We ran r²SCAN on monoclinic Mg6Hf2ZrIn3 (C2/m) (at 4 GPa) and found that its lattice parameter a is 10.70 Å, its unit-cell edge length b is 6.035 Å, its unit-cell parameter c is 7.477 Å, its ρ is 6.459 g/cm3, its mean distance to the closest neighbouring atom is 3.015 Å and its minimum first-shell distance around Hf is 3.013 Å.
We ran r²SCAN on Rb2TiCl6 (P-3m1) and found that its lattice parameter a is 6.978 Å, its unit-cell parameter c is 5.858 Å, its ρ is 2.900 g/cm3 and its mean distance to the closest neighbouring atom is 2.605 Å. When Rb2TiCl6 (Fm-3m) is measured, the density is 2.92 g/cm³ (298 K).
We ran r²SCAN on trigonal CaSnF6 (P312) (at 4 GPa) and found that its lattice parameter a is 4.983 Å, its unit-cell parameter c is 5.118 Å, its ρ is 4.115 g/cm3, its mean distance to the closest neighbouring atom is 1.995 Å, its minimum first-shell distance around F is 1.963 Å and its longest F bond length in the first coordination shell is 1.963 Å.
When tetragonal Ba2HFI2 (P-4m2) (+0.8% uniaxial strain along [110]) is calculated with r²SCAN, the lattice parameter a is 4.730 Å, the unit-cell parameter c is 7.851 Å, the ρ is 5.186 g/cm3, the mean distance to the closest neighbouring atom is 2.997 Å, the minimum first-shell distance around F is 2.709 Å and the longest F bond length in the first coordination shell is 2.709 Å.
When AlN (F-43m) is calculated with r²SCAN, the lattice parameter a is 4.367 Å, the ρ is 3.269 g/cm3, the mean distance to the closest neighbouring atom is 1.891 Å, the minimum first-shell distance around Al is 1.891 Å and the longest Al bond length in the first coordination shell is 1.891 Å. In the lab, AlN (F-43m) shows a = 4.38 Å (zincblende, metastable polytype). In the lab, AlN (P63mc) shows a density of 3.25 g/cm³ (ceramic).
When cristobalite SiO2 (P4_12_12) is calculated with r²SCAN, the lattice parameter a is 4.982 Å, the unit-cell parameter c is 6.921 Å, the ρ is 2.323 g/cm3 and the mean distance to the closest neighbouring atom is 1.612 Å. When SiO2 (P41212) is measured, a = 4.97, c = 6.93 Å (low cristobalite) and the density is 2.26 g/cm³ (cristobalite, X-ray density, phase in fly ash sintered at 1200 C, X-ray diffraction).
We ran r²SCAN on monoclinic CuBi2ReO6 (C2/m) (remark: doubtful: two programs disagree under PBEsol) and found that its lattice parameter a is 10.08 Å, its unit-cell parameter c is 5.192 Å and its conventional unit cell angle β is 110.0 degrees.
We ran r²SCAN on orthorhombic MgCd4S2Se3 (Imm2) (-3% biaxial strain in the (001) plane) and found that its lattice parameter a is 4.112 Å, its unit-cell edge length b is 4.120 Å, its unit-cell parameter c is 31.11 Å, its ρ is 4.884 g/cm3, its mean distance to the closest neighbouring atom is 2.555 Å and its minimum first-shell distance around Cd is 2.542 Å.
When triclinic CF5NS2 (P-1) (at 3 GPa) is calculated with r2SCAN+D3(BJ), the lattice parameter a is 4.540 Å, the unit-cell edge length b is 6.889 Å, the unit-cell parameter c is 7.288 Å, the ρ is 2.716 g/cm3, the mean distance to the closest neighbouring atom is 1.498 Å and the minimum first-shell distance around N is 1.217 Å. Measurements on CF5NS2 (P-1) find a = 4.851, b = 7.407, c = 7.946 Å (single crystal, low-temperature single-crystal X-ray diffraction, on the paper's own axes).
We ran r²SCAN on tetragonal Mo2IrRh (P4/mmm) (+0.8% biaxial strain in the (001) plane) and found that its lattice parameter a is 3.908 Å, its unit-cell parameter c is 3.866 Å, its ρ is 13.70 g/cm3, its mean distance to the closest neighbouring atom is 2.748 Å, its minimum first-shell distance around Mo is 2.748 Å and its longest Mo bond length in the first coordination shell is 2.763 Å.
We ran r²SCAN on Rb2CdF4 (I4/mmm) (+1.6% biaxial strain in the (001) plane) and found that its lattice parameter a is 4.481 Å, its unit-cell parameter c is 13.76 Å, its ρ is 4.321 g/cm3, its mean distance to the closest neighbouring atom is 2.355 Å, its minimum first-shell distance around Cd is 2.191 Å and its longest Cd bond length in the first coordination shell is 2.240 Å. As measured, unstrained Rb2CdF4 (K2NiF4 type, I4/mmm) has a = 4.414, c = 13.98 Å.
We ran r2SCAN+D3(BJ) on monoclinic HfVI6 (C2/m) (+0.75% biaxial strain in the (0001) plane) and found that its lattice parameter a is 7.268 Å, its unit-cell edge length b is 12.59 Å, its unit-cell parameter c is 6.699 Å, its ρ is 5.369 g/cm3, its mean distance to the closest neighbouring atom is 2.830 Å and its minimum first-shell distance around Hf is 2.842 Å.